r²SCAN run on cubic MgAg2In [Fm-3m], (110) facet finished: electron work function = 4.29 eV
r²SCAN run on orthorhombic Pt2PdSi [Cmcm] finished: logarithmic moment ω_log of the Eliashberg spectral function at the r2SCAN level = 11.8 meV, λL (clean limit, r2SCAN) = 44 nm, clean-limit coherence length (r2SCAN) = 3657 nm, r2SCAN product λ⟨ω²⟩ of EPC constant and mean square phonon frequency = 114 meV²
r²SCAN run on tetragonal ScTaGe [I4/mmm] (remark: the magnetic order is undecided) finished: site magnetic moment (max.) = 0.18 μB, magnetic polarization J = 0.00 T, absolute spin polarisation at the Fermi level = 0.00 %, E(lowest non-FM order) − E(FM) = -3 meV per magnetic atom
r²SCAN run on KPO2F2 [Pnma] finished: magnetic moment per atom = 0.00 μB per atom
Boltzmann transport with scattering in proportion to the density of states (r²SCAN's bands fitted to HSE06's, with spin-orbit coupling) run on chalcopyrite AgGaSe2, temperature: 900, bands: hse06, doping: 19 finished: Seebeck coefficient at 900 K and an electron concentration of 10¹⁹ cm⁻³ (scattering rate proportional to the DOS) = -129 μV K⁻¹, Seebeck coefficient at 900 K and a hole concentration of 10¹⁹ cm⁻³ (scattering rate proportional to the DOS) = 358 μV K⁻¹
r²SCAN run on tetragonal MgHg4S5 [I-4m2], (100) facet finished: surface formation energy = 0.33 J m-2
r²SCAN run on Hf2Mn3Ni [R-3m] finished: computed band gap Eg = 0.00 eV
r²SCAN run on thiospinel CuCr2S4 finished: computed band gap Eg = 0.00 eV; vs observed: band gap = 0 eV (spinel, metallic, no gap)
r²SCAN run on cubic HfZrW4 [F-43m] finished: ΔEf = -0.15 eV/atom
GGA-PBEsol run on orthorhombic Sr7In3N2 [Cmmm], wavelength: 555, thickness: 200 finished: CIELAB yellow-blue coordinate b* = -1, chroma C* = 2, planar-surface αs = 55 %, luminous transmittance in daylight (200 nm film) = 0.00 %, width of the photon-energy range with indefinite permittivity = 0.20 eV, polarization-dependent reflectance difference (555 nm) = 19 points
Boltzmann equation in r²SCAN+rVV10 run on monoclinic NaMnCl4 [C2/c] (remark: without scattering by spins) finished: ratio of the largest to the smallest principal lattice thermal conductivity at 300 K in r2SCAN with van der Waals interactions = 3.66, κ_lat along the lowest-conductivity axis (T = 300 K, BTE, r²SCAN) = 0.48 W/m·K, directionally averaged lattice thermal conductivity κL at 300 K from the r2SCAN phonon BTE = 1.30 W/m·K
r²SCAN run on NbMo4 [C2/m], (001) surface finished: electron work function = 3.83 eV
r²SCAN run on cubic Mn3Si [Fm-3m], (100) facet finished: surface formation energy = 1.74 J m-2
GGA-PBEsol run on tetragonal Be4Te3Se [P-4m2], temperature: 300, grain: 20 finished: κL along the c axis at 300 K from the phonon BTE with PBEsol = 35.45 W/m·K
r²SCAN+DMFT at 600 K with a fixed double counting, paramagnetic, with an assumed rate for phonons run on Co21Ge2B6 [Fm-3m] finished: DMFT resistivity at 600 K = 80 μΩ-cm
r²SCAN run on cubic Sc3Zn3N [Fd-3m], (111) facet finished: surface formation energy = 1.52 J m-2
r²SCAN run on triclinic Li3Nb3TeO12 [P1] finished: bulk modulus B0 = 115 GPa
r²SCAN+DMFT at 600 K with a fixed double counting, paramagnetic, with an assumed rate for phonons run on FeCoSi [P-3m1], double counting: fixed, bands: r2scan, kelvin: 600 finished: DMFT resistivity at 600 K = 178 μΩ-cm, DMFT Seebeck coefficient at 600 K = -29.6 μV K⁻¹
G0W0 from r²SCAN (with r²SCAN's spin-orbit coupling added) run on hexagonal CaGa2P2 [P63/mmc] finished: computed spin-orbit-corrected G0W0 minimum direct gap = 1.74 eV, computed G0W0+SOC direct–fundamental gap difference = 0.74 eV
r²SCAN run on NaO [Pm-3m] finished: average volume per atom = 11.2 Å3/atom; vs observed: NaO (P-62m): volume = 12.40 Å³/atom (diffraction)
r²SCAN run on triclinic Hf3ZrO8 [P1], (001) facet finished: surface formation energy = 1.65 J m-2
r²SCAN+rVV10 run on TlCu2Te2 [I4/mmm] finished: ΔEf = -0.18 eV/atom; vs observed: formation enthalpy = -92.1 kJ/mol, or -0.191 eV per atom (at 298 K, by electromotive force measurements)
r²SCAN+rVV10 run on rhombohedral BaAl2Sb2O7 [R32] finished: average volume per atom = 16.9 Å3/atom
r²SCAN+rVV10, from the optical spectrum run on cubic HfPdCuIn [F-43m] finished: plasma frequency ωp of the free electrons = 4.28 eV